DFT results

Crystal & Space group & Case & Theory & Remark & Maximum zone-center phonon frequency (no LO-TO splitting) [cm^-1] & experimental value \\
\hline
ilmenite-type MgGeO$_3$ & - & - & DFT-PBEsol & without LO-TO splitting & 685 & highest zone-centre phonon = 719 cm⁻¹ (powder, 293 K, Raman spectroscopy) \\
tetragonal TiSiO$_4$ & I4$_1$/a & - & DFT-r2SCAN & without LO-TO splitting & 911 & - \\
rhombohedral MgSiS$_3$ & R-3 & - & r2SCAN+D3(BJ) & without LO-TO splitting & 469 & - \\
ZrAuIn & P63mc & - & DFT-HSE06 & without LO-TO splitting & 187 & - \\
orthorhombic B$_3$AlP$_3$As & Amm2 & under 3 GPa pressure & DFT-r2SCAN & without LO-TO splitting & 722 & - \\
tetragonal Ti$_3$Pd$_2$Zn & P4mm & - & MACE-MPA-0 (machine-learned potential) & doubtful: it relaxed to a cell whose proportions differ from the given one's by over 8%; without LO-TO splitting & 294 & - \\
CaRuO4 & I41/a & - & DFT-PBEsol & without LO-TO splitting & 819 & - \\
BaY2O4 & Fd-3m & - & PET-OMat-S (machine-learned potential) & without LO-TO splitting & 540 & - \\
GaVO4 & I-4 & at 6 GPa & GAM & without LO-TO splitting & 854 & - \\
Ni3Sn & P63/mmc & +2.4% uniaxial strain along [1-100] & MACE-MPA-0 (machine-learned potential) & without LO-TO splitting & 238 & - \\
ZrSn2S2Se4 & P3m1 & -1.2% uniaxial strain along [0001] & r2SCAN+D3(BJ) & without LO-TO splitting & 324 & - \\
TaNbMn & Imma & on the lattice of TaVMn & DFT-PBEsol & without LO-TO splitting & 447 & - \\